Simulation summary

Sc$_{3}$B (space group Pnma); r²SCAN; atomic volume 19.0 Å3/atom
alpha-Zr (space group P63/mmc); r²SCAN; atomic volume 23.5 Å3/atom; vs observed: volume 23.28 Å³/atom (diffraction)
Cu$_{3}$NiO$_{5}$ (space group C2/m); r2SCAN+U; atomic volume 10.6 Å3/atom
chalcopyrite magnesium silicon nitride (space group I$\bar{4}$2d); r2SCAN+rVV10; atomic volume 10.5 Å3/atom
ScCoAsTe (space group P3m1); r²SCAN; atomic volume 22.2 Å3/atom
Ag5SbPON (space group P1); r2SCAN+rVV10; atomic volume 17.0 Å3/atom
ScGe2As4 (space group P-3m1); r2SCAN+rVV10; atomic volume 23.6 Å3/atom
La$_{2}$Zn$_{2}$BN$_{3}$ (space group Immm); r²SCAN; atomic volume 17.0 Å3/atom
ScAlP$_{2}$ (space group Pnma); r2SCAN+rVV10; atomic volume 20.1 Å3/atom
LiBC7 (space group Pnma); r²SCAN; atomic volume 9.3 Å3/atom
sodium niobate (space group Pbcm); r²SCAN; atomic volume 14.2 Å3/atom; vs observed: NaNbO3 (Pmmn): volume 12.15 Å³/atom (diffraction)
Ti$_{2}$Nb$_{7}$WSe$_{16}$ (space group P$\bar{6}$m2); r2SCAN+rVV10; atomic volume 20.6 Å3/atom
Cu3Al20Sb21 (space group P3); r²SCAN; atomic volume 28.3 Å3/atom
CaRu$_{2}$O$_{5}$ (space group P4$_{2}$/mnm); HSE; atomic volume 11.6 Å3/atom
Bi2MnSnS6 (space group Pnnm); r2SCAN+rVV10; atomic volume 22.2 Å3/atom
MgMnTa$_{2}$Se$_{6}$ (space group P3); r2SCAN+rVV10; atomic volume 21.8 Å3/atom